Simulation summary

- La2WO6 (P2_12_12_1, #19): r2SCAN+SOC band gap E_g including spin-orbit coupling (r2SCAN) 3.69 eV
- full-Heusler Ba2AuSb: r2SCAN+SOC band gap E_g including spin-orbit coupling (r2SCAN) 0.83 eV
- Cu2AuPS4 (I-42m, #121): r2SCAN+SOC band gap E_g including spin-orbit coupling (r2SCAN) 1.03 eV
- Rb2AuF5 (P4/mmm, #123): r2SCAN+SOC band gap E_g including spin-orbit coupling (r2SCAN) 0.67 eV
- LaYCu2O2S2 (P4mm, #99): r2SCAN+SOC band gap E_g including spin-orbit coupling (r2SCAN) 1.92 eV
- CsNaTlBr3 (P2_1/m, #11): r2SCAN+SOC band gap E_g including spin-orbit coupling (r2SCAN) 3.36 eV
- CsScPo2 (P6_3/mmc, #194): r2SCAN+SOC band gap E_g including spin-orbit coupling (r2SCAN) 0.17 eV
- BaAsF5 (Pbcm): r2SCAN+SOC band gap E_g including spin-orbit coupling (r2SCAN) 5.76 eV
- SrSc2Te4 (Cmcm): r2SCAN+SOC band gap E_g including spin-orbit coupling (r2SCAN) 0.15 eV
- KAgCdS2 (P2/c): r2SCAN+SOC band gap E_g including spin-orbit coupling (r2SCAN) 2.40 eV [experimental value: KAgCdS2 (alloy, P-3m1): band gap 1.92 eV (diffuse reflectance)]
- Ba2MgAl2Sb4 (C2/m, #12): r2SCAN+SOC band gap E_g including spin-orbit coupling (r2SCAN) 0.13 eV
- AgBeCl3 (P2_1/c, #14): r2SCAN+SOC band gap E_g including spin-orbit coupling (r2SCAN) 3.67 eV
- C15H12O5 (P-1, #2): r2SCAN+SOC band gap E_g including spin-orbit coupling (r2SCAN) 2.54 eV
- Sr3Ca4Sn4 (Immm, #71): r2SCAN+SOC band gap E_g including spin-orbit coupling (r2SCAN) 0.17 eV
- C15H10F2O (P-1, #2): r2SCAN+SOC band gap E_g including spin-orbit coupling (r2SCAN) 2.14 eV
- Na3Lu(CO3)3 (Ama2, #40): r2SCAN+SOC band gap E_g including spin-orbit coupling (r2SCAN) 5.68 eV
- Ca2SnO4 (Pbam, #55): r2SCAN+SOC band gap E_g including spin-orbit coupling (r2SCAN) 3.53 eV [experimental value: band gap 5.05 eV]
- ordered W0.25Mo0.75S2 (P-6m2, #187): r2SCAN+SOC band gap E_g including spin-orbit coupling (r2SCAN) 1.00 eV
- HfGeO4 (I4_1/a, #88): r2SCAN+SOC band gap E_g including spin-orbit coupling (r2SCAN) 4.98 eV
- Lu4Hf3O12 (P-1, #2): r2SCAN+SOC band gap E_g including spin-orbit coupling (r2SCAN) 4.76 eV
- Ba2Ca2SbAsO (I4mm, #107): r2SCAN+SOC band gap E_g including spin-orbit coupling (r2SCAN) 0.57 eV
- SbN2F5 (Immm, #71): r2SCAN+SOC band gap E_g including spin-orbit coupling (r2SCAN) 5.18 eV
- WS8Cl6 (P-1): r2SCAN+SOC band gap E_g including spin-orbit coupling (r2SCAN) 0.58 eV
- Sr2NiHfO6 (Fm-3m): r2SCAN+SOC band gap E_g including spin-orbit coupling (r2SCAN) 1.11 eV